Simulation summary

At the r²SCAN+rVV10 level, rhombohedral Ge3 Te4 (space group #166) shows a net spin moment of 0.00 μ_B/atom.
According to r2SCAN, monoclinic Cd5 O6 Zn1 (space group #12) has a net spin moment of 0.00 μ_B/atom.
At the r2SCAN level, NbFe4Al8 (space group I4/mmm) shows a net spin moment of 0.52 μ_B/atom.
According to r2SCAN, tetragonal Cu9 Ga2 La1 (space group #141) has a net spin moment of 0.00 μ_B/atom.
According to r2SCAN, orthorhombic Sc2 Si1 (space group #63) has a net spin moment of 0.00 μ_B/atom.
According to r2SCAN, cubic Ba1 O3 Pt1 (space group #221) has a net spin moment of 0.00 μ_B/atom.
At the r2SCAN level, monoclinic In1 Mg2 N4 Sb1 (space group #7) shows a net spin moment of 0.00 μ_B/atom.
According to vdW-DF-cx, rhombohedral Bi2 Ca1 Te4 (space group #166) has a net spin moment of 0.00 μ_B/atom.
According to HSE06, monoclinic Cu2 In2 S1 Se3 (space group #5) has a net spin moment of 0.00 μ_B/atom.
Experimentally, FeGe (P213) has a saturation moment per atom of 0.5 μB (cubic B20). At the r2SCAN level, cubic FeGe shows a net spin moment of 0.00 μ_B/atom.
At the r2SCAN level, orthorhombic Lu1 Pr1 Se3 (space group #63) (remark: 4f moments left out) shows a net spin moment of 0.00 μ_B/atom.
According to r2SCAN, orthorhombic Rh1 Sc3 Si3 (space group #62) (remark: the magnetic order is undecided) has a net spin moment of 0.03 μ_B/atom.